DFT results

PBEsol run on Pb1 Ta1 Y1 in P4/nmm finished: density of states within about 0.2 eV of the Fermi level = 0.924 states/eV per atom, elastic constant C11 = 112.4 GPa, elastic constant C12 = 122.0 GPa, elastic constant C13 = 64.90 GPa, elastic constant C33 = 179.0 GPa, elastic constant C44 = 44.48 GPa
r2SCAN+D3(BJ)+SOC run on selenium (Se) in R-3m finished: theoretical band gap = 0.00 eV [experiment: Se (hexagonal selenium, P3121): band gap = 1.8 eV (quoted experimental value)]
BLYP run on Ga3 Pt1 Y4 in Imm2 finished: theoretical band gap = 0.00 eV
LDA run on V1 Zn3 in P63/mmc, on the lattice of VAu3 finished: net magnetic moment = 0.00 μB per atom
M06 run on molybdenum(VI) oxide-II in P21/m, -0.5% biaxial strain in the (001) plane finished: theoretical smallest direct gap = 4.994 eV, median energy of the optical transitions = 8.219 eV [experiment: MoO3 (orthorhombic alpha-MoO3, Pnma): smallest direct gap = 3.2 eV (nanostructure, diffuse reflectance spectroscopy)]
PBEsol+DMFT run on Cr2NiAu in P4/mmm, +2.4% uniaxial strain along [110] finished: theoretical band gap = 0.00 eV
PET-OMat-S (machine-learned potential) run on Ca8 Cu1 in Fm-3m finished: shear modulus (Hill average) = 8.40 GPa, Young's modulus (Hill average) = 21.87 GPa, elastic constant C11 = 26.21 GPa, elastic constant C12 = 14.51 GPa, elastic constant C44 = 10.70 GPa, Poisson's ratio (Hill average) = 0.302
LDA run on Au1 Pt3 in Cmmm finished: formation energy = 0.05 eV per atom
PBEsol run on ZnNiN in P4/mmm finished: mean Fermi velocity = 2.912 10⁵ m/s, shear modulus (Hill average) = 45.32 GPa, Young's modulus (Hill average) = 124.8 GPa, elastic constant C11 = 197.7 GPa, elastic constant C12 = 113.6 GPa, elastic constant C13 = 115.5 GPa
PET-OMAD-S (machine-learned potential) run on Hf3 Pt5 in Pbam finished: formation energy = -1.03 eV per atom
r2SCAN+SOC run on Ca2 Mn1 S3 in P-3m1 (remark: not the ground state) finished: largest spin moment on one atom = 4.445 μB, largest orbital moment on one atom, in size = 0.001 μB
MGGAC run on Ba1 Ca4 P4 Sr1 in C2/m finished: theoretical smallest direct gap = 2.274 eV